Computed values

Calculations on InGaO3 (R32) with PBEsol yield a formation enthalpy of -1.76 eV per atom. Calculations on 2H-SiC (#186) (-1% biaxial strain in the (0001) plane) with PBE yield a V/N of 10.3 Å3/atom. Measurements on unstrained SiC (P63mc) find a volume of 10.34 Å³/atom (diffraction).